Simulation summary

wurtzite ZnS in P63mc | PET-MAD-S 1.6 (machine-learned potential) | volume per atom 19.6 A^3/atom [experiment: volume = 19.81 Å³/atom (diffraction)]
AgCu₃O₂ in R-3m, No. 166 | DFT-PBE | volume per atom 14.7 A^3/atom
yttrium orthoaluminate (YAlO₃) in Imma, No. 74 | DFT (r2SCAN) | volume per atom 10.1 A^3/atom [experiment: YAlO3 (P63/mmc): volume = 12.34 Å³/atom (diffraction)]
D019 WIr₃ | DFT-PBEsol | volume per atom 14.3 A^3/atom [experiment: volume = 14.35 Å³/atom (diffraction)]
1T-PtSe2 in P-3m1 | PBE+D3(BJ) | volume per atom 19.8 A^3/atom [experiment: volume = 20.18 Å³/atom (diffraction)]
Hg₄Te₃S in P-43m, No. 215 | Stillinger-Weber (force field) | volume per atom 31.3 A^3/atom
NbVC in P3m1, No. 156 | DFT-PBEsol | volume per atom 12.2 A^3/atom
InAl3N2As2 in Pm | PET-MAD-S 1.6 (machine-learned potential) | volume per atom 17.3 A^3/atom
MgLi₂In in I4/mmm, No. 139 | DFT-PBE | volume per atom 18.9 A^3/atom
Pb₅S₄Se in R-3m, No. 166 | PET-MAD-S 1.6 (machine-learned potential) | volume per atom 27.3 A^3/atom
HfZr₃N₄ in Pm-3m, No. 221 | DFT-PBEsol | volume per atom 11.7 A^3/atom
SiGe3 in P-4m2 | DFT-PBEsol | volume per atom 22.2 A^3/atom
YScAl₂N₄ in Cmmm, No. 65 | PET-OMat-S (machine-learned potential) | volume per atom 11.2 A^3/atom
PdZnAl in F-43m, No. 216 | MACE-MPA-0 (machine-learned potential) | volume per atom 17.5 A^3/atom
Li2TaNbO6 in R-3 | DFT-PBEsol | volume per atom 10.6 A^3/atom
SnCd₂Se₂Te in P-3m1, No. 164 | DFT-PBEsol | volume per atom 25.2 A^3/atom